Calculated properties

Compound, Symmetry, Case, experiment, Functional, Result
stannite-type Cu₂HgGeTe₄, -, -, -, MN15, theoretical band gap 1.63 eV
cubic Ti₂PdAu, Fm-3m, -, -, HSE12s, theoretical band gap 0.00 eV
trigonal Mg₂Zn₆S₅Se₃, P3m1, -, -, RS-DDH, theoretical band gap 3.12 eV
tetragonal Na₃H₂At, I4/mmm, +1% biaxial strain parallel to (001), -, rev-vdW-DF2, elastic strain energy 0.736 meV/atom; mean in-plane stress σ∥ (positive = tensile) 0.516 GPa
rhombohedral RbCrS₂, R3m, "ε_biax = +2% in the (10-10) plane, all other strains zero", -, PBEsol, largest on-site spin moment 2.874 μ_B; elastic strain energy 7.134 meV/atom; mean in-plane stress σ∥ (positive = tensile) 2.627 GPa
trigonal K₃LuNb₂O₈, P-3m1, -, -, PBEsol, heat of formation -2.64 eV atom⁻¹
hexagonal CdTe, -, under 4 GPa pressure, "CdTe (P63mc): band gap = 1.47 eV (film, UV-Vis absorption)", HSEsol, theoretical lowest direct band-gap energy E_dir 1.816 eV
cubic AgBC₄N₄, P-43m, -, -, HSE06, theoretical band gap 5.99 eV